Simulation summary

Crystal & Space group & System & Method & Remark & Result & experiment \\
\hline
TiPdTe4 & P2/m & - & r2SCAN+rVV10 & doubtful: it includes the strain energy of another functional's geometry & formation enthalpy -0.5 eV atom⁻¹ & - \\
Al2NP & P3m1 & -2% biaxial strain in the (0001) plane & AM05 & without LO-TO splitting & maximum zone-center phonon frequency (no LO-TO splitting) 644 cm^-1 & - \\
orthorhombic ordered Sc$_2$Hf$_{0.5}$Zr$_{0.5}$O$_5$ & Amm2 & -1.5% biaxial strain in the (001) plane & DFT (PBEsol) & doubtful: the differences between the cells may be largely numerical noise or rounding & CBM effective mass 2.30 mₑ & - \\
hexagonal SbVC$_2$ & P6$_3$mc & - & HSE06 hybrid DFT & - & theoretical direct band gap 1.206 eV & - \\
Fe9Ni3O16 & Pmm2 & - & r2SCAN meta-GGA & - & magnetic moment 0.1 μB/atom & - \\
NaLiMn4S8 & F-43m & at 15 GPa & r2SCAN meta-GGA & - & magnetic moment 0.7 μB/atom & - \\
Ca2TiSnO6 & I4/m & - & DFT (PBE) & - & frequency of the lowest Γ-point optical mode (negative values denote imaginary frequencies) -139.2 cm^-1 & - \\
Mn5FeSn2 & Amm2 & -1.2% biaxial strain in the (010) plane & DFT (PBE) & - & magnetic moment 1.3 μB/atom & - \\
orthorhombic ordered CaZr$_{0.5}$Ti$_{0.5}$O$_3$ & Amm2 & on the lattice of Pb2ZrTiO6 & DFT (PBE) & - & mean distance to the closest neighbouring atom 2.016 angstrom; avg. NN distance at the Ca site (8 neighbors) 2.683 angstrom & - \\
rhombohedral ordered InGa$_{0.5}$Al$_{0.5}$O$_3$ & R3 & - & SevenNet-0+D3(BJ) (machine-learned potential) & - & V/N 11 Å^3/atom & - \\
rhombohedral Mn$_3$PO$_7$ & R3m & - & DFT (PBEsol) & - & frequency of the lowest Γ-point optical mode (negative values denote imaginary frequencies) -63.84 cm^-1 & - \\
fcc Fe & Fm-3m & - & r2SCAN meta-GGA & not the ground state & magnetic moment 2.7 μB/atom & Fe (fcc, Fm-3m): saturation moment per atom = 2.5 μB (film, metastable fcc, epitaxial, high-spin, lattice constant 3.65 A) \\
FeCl2 & R-3m & -0.75% biaxial strain in the (0001) plane & DFT (PBEsol) & - & near-Fermi-level density of states (DOS, window half-width ≈ 0.2 eV) 0.734 states/eV per atom; average band velocity magnitude at E$_F$ 1.652 10⁵ m/s; near-E$_F$ spin polarization -100 %; maximum site-projected spin moment 3.420 Bohr magnetons & unstrained FeCl2 (hexagonal, R-3m): ordered moment = 4.4 μB (for Fe, neutron diffraction) \\
rhombohedral Zr$_2$NC & R$\bar{3}$m & on the lattice of Zr2NO & PW91 & - & near-Fermi-level density of states (DOS, window half-width ≈ 0.2 eV) 0.243 states/eV per atom; average band velocity magnitude at E$_F$ 8.342 10⁵ m/s & - \\
cubic K$_3$MoF$_6$ & Fm$\bar{3}$m & at 15 GPa & HSE06@PBE & - & theoretical band gap 3.4 eV & - \\
PbO & - & freestanding sheet, +6% uniaxial strain in its plane, at right angles to a shortest lattice vector & DFT (PBE) & - & ionisation energy 4.5 eV & - \\
L12 Ni$_3$Mn & Pm$\bar{3}$m & - & MS2 & - & V/N 11 Å^3/atom & volume = 11.60 Å³/atom (diffraction) \\
HfZrSe4 & I-4m2 & -3% uniaxial strain along [001] & DFT (PBE) & - & V/N 26 Å^3/atom & - \\
ordered ZrS$_{1.5}$Se$_{0.5}$ & - & freestanding sheet & HSE06 hybrid DFT & - & theoretical direct band gap 1.647 eV & - \\
trigonal Ga$_4$N$_3$P & P3m1 & - & DFT (PBE) & - & a-axis lattice constant 3.371 angstrom; c-axis lattice parameter 11.21 angstrom; density 5.299 g/cc; mean distance to the closest neighbouring atom 2.017 angstrom; minimum distance from P to its nearest neighbors 2.239 angstrom; longest P–neighbour distance in the first coordination sphere 2.385 angstrom & - \\
orthorhombic SnSi$_3$CGe$_3$ & Pmm2 & - & PET-OMAD-S (machine-learned potential) & - & formation enthalpy 0.2 eV atom⁻¹ & - \\
rock-salt GeC & Fm$\bar{3}$m & - & MACE-MPA-0 (machine-learned potential) & - & V/N 11 Å^3/atom & - \\
monoclinic ordered Ga$_{0.75}$Al$_{0.25}$N & Pm & -0.75% biaxial strain in the (001) plane & DFT (PBE) & - & hole conductivity effective mass (directional harmonic mean) 0.538 mₑ; elastic strain energy 1.595 meV atom⁻¹; mean in-plane stress σ$_∥$ (positive = tensile) -2.853 GPa & - \\
trigonal Zr$_3$W$_3$Al$_2$C$_4$ & P$\bar{3}$m1 & - & PET-OMat-S (machine-learned potential) & - & G$_H$ 109.0 GPa; Hill Young's modulus E$_H$ 272.1 GPa; elastic constant C$_{11}$ 306.7 GPa; elastic constant C$_{12}$ 102.0 GPa; elastic constant C$_{13}$ 126.8 GPa; elastic constant C$_{33}$ 297.5 GPa & - \\
hexagonal Ta$_3$Co$_3$Ge$_2$Si & P$\bar{6}$ & - & SevenNet-l3i5 (machine-learned potential) & - & formation enthalpy -0.4 eV atom⁻¹ & - \\
YGaAl4N6 & Cm & +4.5% biaxial strain in the (100) plane, other dimensions held & DFT (PBE) & - & hole conductivity effective mass (directional harmonic mean) 1.589 mₑ & - \\
rock-salt BaTe & Fm-3m & - & HSE06 hybrid DFT & - & theoretical band gap 2.4 eV & - \\
FeB-type HfSi & Pnma & -2% biaxial strain in the (001) plane & DFT (PBE) & - & near-Fermi-level density of states (DOS, window half-width ≈ 0.2 eV) 0.240 states/eV per atom; elastic strain energy 14.45 meV atom⁻¹; mean in-plane stress σ$_∥$ (positive = tensile) -6.969 GPa & - \\
trigonal Ga$_2$Al$_4$PAs$_5$ & P3m1 & - & MACE-MPA-0 (machine-learned potential) & - & G$_H$ 34.38 GPa; Hill Young's modulus E$_H$ 90.13 GPa; elastic constant C$_{11}$ 128.4 GPa; elastic constant C$_{12}$ 61.62 GPa; elastic constant C$_{13}$ 45.38 GPa; elastic constant C$_{33}$ 153.8 GPa & - \\
cubic NaBaHfBiO$_6$ & F$\bar{4}$3m & -1.5% uniaxial strain along [110] & DFT (PBE) & doubtful & CBM effective mass 0.35 mₑ & - \\
rhombohedral ordered Sn$_{0.125}$Ge$_{0.625}$Si$_{0.25}$ & R3m & - & r2SCAN meta-GGA & - & near-Fermi-level density of states (DOS, window half-width ≈ 0.2 eV) 0.030 states/eV per atom & - \\
tetragonal RhPtPb$_4$ & I422 & - & PET-OMAD-S (machine-learned potential) & - & G$_H$ 24.78 GPa; Hill Young's modulus E$_H$ 67.66 GPa; elastic constant C$_{11}$ 120.2 GPa; elastic constant C$_{12}$ 64.97 GPa; elastic constant C$_{13}$ 62.54 GPa; elastic constant C$_{33}$ 132.4 GPa & - \\